Calculated properties

We ran HSE06 hybrid DFT on intermetallic ScAgGa (P-62m) and found that its calculated VBM–CBM gap is 0.0 eV.
We ran r2SCAN meta-GGA on intermetallic VCr2Mn3 (P4/mmm) (+1.12% shear strain between [001] and [110]) and found that its calculated VBM–CBM gap is 0.0 eV.
We ran DFT (PBEsol) on intermetallic Y2Ir2Co (Immm) (at 10 GPa) and found that its calculated VBM–CBM gap is 0.0 eV.
We ran DFT-LDA on silver silicide (Ag5Si) (P-62m) and found that its calculated VBM–CBM gap is 0.0 eV.
We ran HSE06 hybrid DFT on Ba2GaO3Br (P4/nmm) (at 3 GPa) and found that its calculated VBM–CBM gap is 3.5 eV.
We ran HSE06 hybrid DFT on yttrium silicide (YSi2) (P6/mmm) (+1% uniaxial strain along [0001]) and found that its calculated VBM–CBM gap is 0.0 eV. Experimentally, unstrained YSi2 (phase not stated) has a band gap of 0 eV (metallic, no gap).
We ran DFT-LDA on wurtzite CdS (P6_3mc) (+1.5% shear strain between [0001] and [11-20]) and found that its calculated VBM–CBM gap is 1.2 eV. In the lab, unstrained CdS (P63mc) shows a band gap of 2.58 eV (at 1.3 K).
We ran HSE06 hybrid DFT on Y2Ni3TlGe4 (P-4m2) and found that its calculated VBM–CBM gap is 0.0 eV.
When intermetallic IrPt (Pm-3m) is calculated with HSE06 hybrid DFT, the calculated VBM–CBM gap is 0.0 eV.
We ran HSE06+D3(BJ) on TiTaSTe3 (P3m1) and found that its calculated VBM–CBM gap is 0.0 eV.
When bismuth telluride (Bi2Te3) (C2) is calculated with rev-vdW-DF2, the calculated VBM–CBM gap is 0.2 eV. When Bi2Te3 (trigonal, R-3m) is measured, the band gap is 0.13 eV.
When KRhAu3C6N6 (P312) is calculated with HSEsol, the calculated VBM–CBM gap is 0.0 eV.